C10H7FN2O2 (P21): theory against experiment

Volume. Calculations give 9.64 Å³/atom with r²SCAN+rVV10. Measurements give 10.26 Å³/atom (293 K, diffraction).